CdCO3 (space group R-3c), on the lattice of MgCO3; PBE; mean distance to the nearest neighbour: 1.444 Å; mean distance from the Cd site to its 6 nearest neighbours: 2.140 Å
Li4Hg2SiGeO8 (space group Pm, no. 6); PBE; electron effective mass: 0.35 m_e
PbSi5C6 (space group P3m1, no. 156); PBEsol; shear modulus (Hill average): 139.4 GPa; Young's modulus (Hill average): 336.6 GPa; elastic constant C11: 389.3 GPa; elastic constant C12: 112.0 GPa; elastic constant C13: 61.65 GPa; elastic constant C33: 476.2 GPa
AlNbO4 (space group Cmmm, no. 65), [001] axis strained by +3%, remaining dimensions unchanged; LDA; energy relative to the unstrained cell: 13.81 meV/atom; uniaxial stress, positive in tension: 14.75 GPa
CoPd (space group P-6m2, no. 187), +1.5% uniaxial deformation along [0001]; PBEsol; density of states within about 0.2 eV of the Fermi level: 1.036 states/eV per atom; mean Fermi velocity: 3.345 10⁵ m/s; spin polarisation near the Fermi level: -73.70 %; largest spin moment on one atom: 1.929 μB; energy relative to the unstrained cell: 2.690 meV/atom; uniaxial stress, positive in tension: 4.430 GPa [experiment: unstrained CoPd (phase not stated): ordered moment 1.97 μB (for Co, neutron diffraction)]
Mg2CdHg2Te5 (space group I-4m2), -1.5% biaxial strain in the (110) plane; PET-MAD-S 1.6 (machine-learned potential); volume: 34.4 Å³/atom
ZrN (space group P63/mmc, no. 194), P63/mmc symmetry prior to optimization; PBEsol (remark: doubtful); mean Fermi velocity: 4.744 10⁵ m/s
ordered PbS0.5Se0.5, atomically thin sheet, in-plane uniaxial ε = -1%, ⊥ shortest lattice translation; PBEsol (remark: doubtful); theoretical band gap: 1.11 eV
Zr3Ge3N8 (space group R3); PET-MAD-S 1.6 (machine-learned potential); bulk modulus: 123 GPa
Ca2Ni6P5 (space group I4/mmm, no. 139), [001] axis strained by +3%, remaining dimensions unchanged; PBEsol; theoretical band gap: 0.00 eV
HfVMn (space group Imma, no. 74), -1% uniaxial deformation along [001]; PBE; lattice constant a: 5.050 Å; lattice constant b: 5.157 Å; lattice constant c: 6.984 Å; density: 10.38 g/cm³; mean distance to the nearest neighbour: 2.636 Å; shortest distance from Hf to its first shell of neighbours: 2.885 Å
AlIn2P2As (space group I-4m2, no. 119); PET-OMAD-S (machine-learned potential); bulk modulus: 66 GPa
SnSSe, sheet, +0.75% uniaxial strain in its plane, at right angles to a shortest lattice vector; rev-vdW-DF2; ionization potential: 6.32 eV
double perovskite Ca2MnReO6; PBE+U; largest spin moment on one atom: 4.520 μB [experiment: ordered moment 4.35 μB (monoclinic double perovskite, for Mn, 2 K, neutron powder diffraction)]
ScNbS4 (space group P-6m2, no. 187); PBE+D3(BJ); formation energy: -1.18 eV/atom
Rb3NbTe4 (space group I-42m, no. 121); PBE; volume: 57.3 Å³/atom
tetragonal BaTiO3 (space group P4mm), -0.5% uniaxial strain along [001]; GW (G0W0@PBEsol); theoretical band gap: 3.41 eV [experiment: unstrained BaTiO3 (tetragonal, P4mm): band gap 3.2 eV (approximate)]
IrRhAl2 (space group P4/mmm, no. 123), -1% biaxial strain parallel to (001); PBEsol; volume: 13.1 Å³/atom
InGaO3 (space group R-3, no. 148); PBE0; theoretical smallest direct gap: 3.920 eV [experiment: InGaO3 (β-Ga2O3 type, C2/m): band gap 3.3 eV (approximate)]
Al4PAs2Sb (space group Amm2, no. 38); vdW-DF2; electron effective mass: 0.11 m_e
Cu2BiSbS4 (space group P21/m, no. 11); PBE; hole mass (harmonic mean over directions): 1.292 m_e
Nb2CN (space group Imma, no. 74), +0.5% uniaxial deformation along [100]; PBE; longest distance from C to its first shell of neighbours: 2.227 Å; mean transverse strain: -0.140 %
NiSi (space group Pmmn, no. 59), +2.4% biaxial strain parallel to (001); PBE; longest distance from Ni to its first shell of neighbours: 2.714 Å; strain normal to the (001) plane: -1.173 %
BaSrZr2O6 (space group Pmm2); PBE; bulk modulus: 142 GPa